With PBE+D3(BJ), we obtain for a 2D form of 4H-niobium(IV) selenide in P6̄m2 (layer number N = 1) a D(E) averaged from about 0.2 eV below to about 0.2 eV above EF of 0.886 states/eV per atom.

In the lab, GaSe (P-6m2) shows an ionisation energy of 5.4 eV (ultraviolet photoemission in ultrahigh vacuum). Calculations on a 2D form of β-gallium monoselenide in P6₃/mmc (4-layer stack) with PBE+D3(BJ) yield an ionization energy of 5.24 eV.